When In₃Al₂P₃As₂ [R3m] (under biaxial strain of -3.6% in the (0001) plane, other dimensions fixed) is calculated with hybrid DFT (HSE06), the calculated minimum direct band gap is 1.668 eV. We ran PBE0 on ScInAl₂N₄ [P3m1] and found that its calculated band-gap energy is 3.58 eV. When C₂₈H₂₄N₂O₄Se₄ [P-1] is calculated with r2SCAN+rVV10, the cell volume per atom is 10.4 Å³ per atom. We ran PET-OMat-S (machine-learned potential) on Ti₃Se₄ [C2/m] and found that its cell volume per atom is 19.8 Å³ per atom. When scheelite-type zirconium(IV) silicate (under biaxial strain of +0.75% in the (110) plane) is calculated with hybrid DFT (HSE06), the calculated band-gap energy is 5.99 eV. In the lab, unstrained ZrSiO4 (amorphous) shows a band gap of 6.0 eV. When VMo₂PtS₈ [P2/m] is calculated with rev-vdW-DF2, the E_f is -0.69 eV/atom. We ran hybrid DFT (HSE06) on V₅Pb [Cmmm] and found that its cell volume per atom is 14.6 Å³ per atom. When 2H-indium monoarsenide is calculated with PET-OMat-S (machine-learned potential), the cell volume per atom is 29.7 Å³ per atom. Experiment gives InAs (F-43m) a volume of 27.79 Å³/atom (diffraction). When Zr₂TiCrS₈ [P-3m1] (same cell size and shape as Zr₂TiTaS₈) is calculated with rev-vdW-DF2, the magnetization M is 0.17 μ_B/atom. When CoPt₂Cu₂ [P-3m1] is calculated with AM05, the magnetization M is 0.43 μ_B/atom. We ran hybrid DFT (HSE06) on UPtP₂ [P4/nmm] (remark: doubtful: it includes the strain energy of another functional's geometry) and found that its E_f is -0.97 eV/atom. When ordered Sn₀.₆Si₀.₄ [R-3m] (under biaxial strain of +2% in the (0001) plane) is calculated with DFT (r2SCAN), the a is 4.414 Å, the lattice constant c is 52.68 Å, the ρ_calc is 4.622 g cm⁻³, the average nearest-neighbor distance ⟨dNN⟩ is 2.578 Å, the shortest Si–X distance (X in the first shell) is 2.352 Å and the longest Si bond length in the first coordination shell is 2.674 Å.